Calculated properties

compound & space group & method & volume [A^3/atom] & experiment \\
\hline
C3 Si4 Sn1 & P3m1, #156 & GFN1-xTB (tight binding) & 14 & - \\
C1 Cs1 N1 & Amm2, #38 & MACE-MPA-0 (machine-learned potential) & 27 & - \\
Ga1 In3 O6 & Pm, #6 & GGA-PBEsol & 12 & - \\
Bi2 S3 Sn1 & Immm, #71 & GGA-PBE & 25 & - \\
Co2 Fe1 Ni2 W3 & Cmm2, #35 & LDA & 12 & - \\
As1 Bi1 Hf3 P1 Ru3 & P-6, #174 & LDA & 16 & - \\
SnGe2SiO8 & P-1 & rigid-ion Morse (force field) & 10 & - \\
Bi1 Br1 O2 Sr1 & Cmcm, #63 & GGA-PBE & 22 & volume 20.88 Å³/atom (diffraction) \\
Ta1 W2 & Fmmm, #69 & MACE-MPA-0 (machine-learned potential) & 17 & - \\
Hg8 S1 Se1 Te6 & Pmm2, #25 & Stillinger-Weber (force field) & 32 & - \\
Pt1 S2 Se2 Sn1 & P2/m, #10 & MACE-MPA-0+D3(BJ) (machine-learned potential) & 22 & - \\
HfTiSi4 & P2/c & SevenNet-0 (machine-learned potential) & 15 & - \\